First-principles data

GFN1-xTB (tight binding) gives pyrite-type titanium dioxide an isotropic aggregate V_P of 6.877 km/s, a transverse wave speed c_T in a polycrystalline solid of 3.551 km/s and a Θ_D (elastic) of 578.7 K. Measurements on TiO2 (rutile, P42/mnm) find a longitudinal speed of sound of 9.2 km/s (single crystal, 298 K, Hill average from single-crystal constants, Brillouin scattering), a transverse speed of sound of 5.04 km/s and a Debye temperature of 758 K (single crystal, calorimetric, low-temperature limit, helium range).
SevenNet-l3i5 (machine-learned potential) gives spinel Ni₂MnO₄ (remark: not the ground state) an isotropic aggregate V_P of 6.211 km/s, a transverse wave speed c_T in a polycrystalline solid of 2.839 km/s and a Θ_D (elastic) of 436.2 K.
SevenNet-l3i5 (machine-learned potential) gives cubic strontium manganite (SrMnO₃) (Pm-3m) (remark: not the ground state) an isotropic aggregate V_P of 5.857 km/s, a transverse wave speed c_T in a polycrystalline solid of 3.575 km/s and a Θ_D (elastic) of 518.4 K.
Stillinger-Weber (force field) gives ZnCd3Se4 (P-43m) an isotropic aggregate V_P of 4.200 km/s, a transverse wave speed c_T in a polycrystalline solid of 2.366 km/s and a Θ_D (elastic) of 263.2 K.
DFT-PBE gives hexagonal ordered Si₀.₅Ge₀.₅ (P6₃/mmc) an isotropic aggregate V_P of 4.849 km/s, a transverse wave speed c_T in a polycrystalline solid of 2.419 km/s and a Θ_D (elastic) of 306.4 K.
PET-OMAD-S (machine-learned potential) predicts that cubic Laves phase Al₂Ca has an isotropic aggregate V_P of 6.429 km/s, a transverse wave speed c_T in a polycrystalline solid of 3.826 km/s and a Θ_D (elastic) of 457.9 K.
SevenNet-l3i5 (machine-learned potential) gives cubic Hf₂PbSrO₆ (Fm-3m) an isotropic aggregate V_P of 5.713 km/s, a transverse wave speed c_T in a polycrystalline solid of 3.207 km/s and a Θ_D (elastic) of 437.9 K.
PET-MAD-S 1.6 (machine-learned potential) predicts that rocksalt germanium selenide (Fm-3m) has an isotropic aggregate V_P of 4.377 km/s, a transverse wave speed c_T in a polycrystalline solid of 2.572 km/s and a Θ_D (elastic) of 301.1 K.
MACE-MPA-0 (machine-learned potential) predicts that cubic magnesium titanate (MgTiO₃) (Pm-3m) has an isotropic aggregate V_P of 8.786 km/s, a transverse wave speed c_T in a polycrystalline solid of 4.596 km/s and a Θ_D (elastic) of 680.4 K. As measured, MgTiO3 (R-3) has a Debye temperature of 687 K (from elastic constants, from the density and sound velocities measured by Liebermann). As measured, MgTiO3 (ilmenite structure, R-3) has a longitudinal speed of sound of 8.38 km/s (polycrystal) and a transverse speed of sound of 4.49 km/s (polycrystal).
MACE-MPA-0 (machine-learned potential) predicts that B2 OsZr has an isotropic aggregate V_P of 5.326 km/s, a transverse wave speed c_T in a polycrystalline solid of 2.797 km/s and a Θ_D (elastic) of 356.7 K.
DFT-PBEsol gives ReO3-type molybdenum trioxide (Pm-3m) an isotropic aggregate V_P of 9.297 km/s, a transverse wave speed c_T in a polycrystalline solid of 5.150 km/s and a Θ_D (elastic) of 715.5 K. As measured, MoO3 (Pnma) has a Debye temperature of 340 K (calorimetric, specific heat).
MACE-MPA-0 (machine-learned potential) predicts that HfOs (Pm-3m) has an isotropic aggregate V_P of 4.685 km/s, a transverse wave speed c_T in a polycrystalline solid of 2.552 km/s and a Θ_D (elastic) of 328.1 K.
PET-OMAD-S (machine-learned potential) gives C15 TaV2 (Fd-3m) an isotropic aggregate V_P of 4.762 km/s, a transverse wave speed c_T in a polycrystalline solid of 2.127 km/s and a Θ_D (elastic) of 292.4 K. In the lab, it shows a Debye temperature of 295 K (polycrystal, from elastic constants, resonant ultrasound spectroscopy).
SevenNet-0 (machine-learned potential) predicts that cubic ordered Mg₀.₅Zn₀.₅Ga₂O₄ (F-43m) has an isotropic aggregate V_P of 6.719 km/s, a transverse wave speed c_T in a polycrystalline solid of 3.427 km/s and a Θ_D (elastic) of 517.1 K.
DFT (r2SCAN) predicts that cubic cobalt monosilicide (CoSi) (P2₁3) (on the lattice of RhSi) has an isotropic aggregate V_P of 3.893 km/s, a transverse wave speed c_T in a polycrystalline solid of 3.139 km/s and a Θ_D (elastic) of 422.8 K. Experiment gives unstrained CoSi (P213) a Debye temperature of 510 K (calorimetric).
SevenNet-0 (machine-learned potential) predicts that Sr2CuAsO6 (Fm-3m) has an isotropic aggregate V_P of 5.697 km/s, a transverse wave speed c_T in a polycrystalline solid of 2.991 km/s and a Θ_D (elastic) of 437.7 K.
DFT (r2SCAN) gives hexagonal gallium arsenide (GaAs) (P6₃/mmc) an isotropic aggregate V_P of 4.086 km/s, a transverse wave speed c_T in a polycrystalline solid of 1.736 km/s and a Θ_D (elastic) of 218.5 K. Measurements on GaAs (F-43m) find a longitudinal speed of sound of 5.24 km/s and a transverse speed of sound of 3.35 km/s (300 K). Measurements on GaAs (zincblende, F-43m) find a Debye temperature of 355 K.
PET-MAD-S 1.6 (machine-learned potential) gives cubic Cd₃Pd (Pm-3m) an isotropic aggregate V_P of 3.430 km/s, a transverse wave speed c_T in a polycrystalline solid of 1.549 km/s and a Θ_D (elastic) of 196.2 K.
MACE-MPA-0 (machine-learned potential) gives cubic titanium carbide (TiC) (Fm-3m) (on the lattice of VC) an isotropic aggregate V_P of 11.88 km/s, a transverse wave speed c_T in a polycrystalline solid of 6.939 km/s and a Θ_D (elastic) of 1102 K. Experimentally, unstrained TiC (Fm-3m) has a longitudinal speed of sound of 10.09 km/s (ceramic, 96% dense, pulse-echo ultrasonic), a transverse speed of sound of 6.1 km/s (ceramic, 96% dense, pulse-echo ultrasonic) and a Debye temperature of 935 K (single crystal, 295 K, from elastic constants, ultrasonic coherent pulse/cw velocities along [110]).
PET-OMAD-S (machine-learned potential) gives delta-niobium nitride (on the lattice of ZrN) an isotropic aggregate V_P of 6.352 km/s, a transverse wave speed c_T in a polycrystalline solid of 3.460 km/s and a Θ_D (elastic) of 505.0 K. In experiments on unstrained NbN (Fm-3m), the Debye temperature is 363 K (calorimetric, heat capacity). In experiments on unstrained NbN (hexagonal epsilon-NbN, P63/mmc), the longitudinal speed of sound is 8.77 km/s (ceramic, 300 K, ultrasonic interferometry) and the transverse speed of sound is 4.91 km/s (ceramic, 300 K, ultrasonic interferometry).
SevenNet-0 (machine-learned potential) gives cubic ordered Sn₀.₅Si₀.₅O₂ (F-43m) an isotropic aggregate V_P of 7.232 km/s, a transverse wave speed c_T in a polycrystalline solid of 3.049 km/s and a Θ_D (elastic) of 361.7 K.
SevenNet-0 (machine-learned potential) gives rocksalt silver chloride an isotropic aggregate V_P of 2.817 km/s, a transverse wave speed c_T in a polycrystalline solid of 0.652 km/s and a Θ_D (elastic) of 78.95 K. Measurements on it find a longitudinal speed of sound of 3.114 km/s (rock salt, 295 K, Hill average of single-crystal elastic constants, ultrasonic pulse), a transverse speed of sound of 1.194 km/s (rock salt, 295 K, Hill average of single-crystal elastic constants, ultrasonic pulse) and a Debye temperature of 180 K (calorimetric, fit at T near theta/2).
DFT-PBEsol predicts that cubic calcium titanate (Pm-3m) (at 2.5 GPa) has an isotropic aggregate V_P of 9.358 km/s, a transverse wave speed c_T in a polycrystalline solid of 5.332 km/s and a Θ_D (elastic) of 788.2 K. Experimentally, CaTiO3 (Pnma) at ambient pressure has a Debye temperature of 750 K (calorimetric, from low-temperature heat capacity). Experimentally, CaTiO3 (perovskite, Pnma) has a longitudinal speed of sound of 8.84 km/s (isotropic aggregate value) and a transverse speed of sound of 5.07 km/s (isotropic aggregate).
MACE-MPA-0 (machine-learned potential) gives ScNiBi (F-43m) (on the lattice of YNiBi) an isotropic aggregate V_P of 3.804 km/s, a transverse wave speed c_T in a polycrystalline solid of 2.275 km/s and a Θ_D (elastic) of 263.9 K.
PET-OMat-S (machine-learned potential) predicts that cubic perovskite barium zirconate has an isotropic aggregate V_P of 6.681 km/s, a transverse wave speed c_T in a polycrystalline solid of 3.890 km/s and a Θ_D (elastic) of 518.8 K. In the lab, it shows a Debye temperature of 544 K (from elastic constants, ultrasonic pulse echo).
DFT (LDA) predicts that cubic RuGe (Pm-3m) has an isotropic aggregate V_P of 5.797 km/s, a transverse wave speed c_T in a polycrystalline solid of 2.814 km/s and a Θ_D (elastic) of 397.6 K.
SevenNet-0 (machine-learned potential) gives antifluorite magnesium silicide an isotropic aggregate V_P of 6.475 km/s, a transverse wave speed c_T in a polycrystalline solid of 3.315 km/s and a Θ_D (elastic) of 397.8 K. Measurements on it find a Debye temperature of 398 K.
SevenNet-0 (machine-learned potential) gives AuCu3-type Pd₃Sc an isotropic aggregate V_P of 4.579 km/s, a transverse wave speed c_T in a polycrystalline solid of 2.067 km/s and a Θ_D (elastic) of 274.4 K.
SevenNet-0 (machine-learned potential) gives cubic NbVNa₂O₆ (Fm-3m) an isotropic aggregate V_P of 8.330 km/s, a transverse wave speed c_T in a polycrystalline solid of 4.492 km/s and a Θ_D (elastic) of 656.1 K.
PET-OMat-S (machine-learned potential) predicts that cubic GaCo₂Mn (Fm-3m) (on the lattice of MnCo2Sb) has an isotropic aggregate V_P of 4.308 km/s, a transverse wave speed c_T in a polycrystalline solid of 2.586 km/s and a Θ_D (elastic) of 357.4 K. In experiments on unstrained GaCo2Mn (L21 full Heusler, Fm-3m), the Debye temperature is 360 K (single crystal, calorimetric, specific heat).
PBE+SOC predicts that rocksalt barium selenide (Fm-3m) has an isotropic aggregate V_P of 3.731 km/s, a transverse wave speed c_T in a polycrystalline solid of 2.145 km/s and a Θ_D (elastic) of 212.6 K.
PET-OMat-S (machine-learned potential) gives LiRuCd2 (Fm-3m) (on the lattice of LiRuIn2) an isotropic aggregate V_P of 3.888 km/s, a transverse wave speed c_T in a polycrystalline solid of 1.936 km/s and a Θ_D (elastic) of 249.7 K.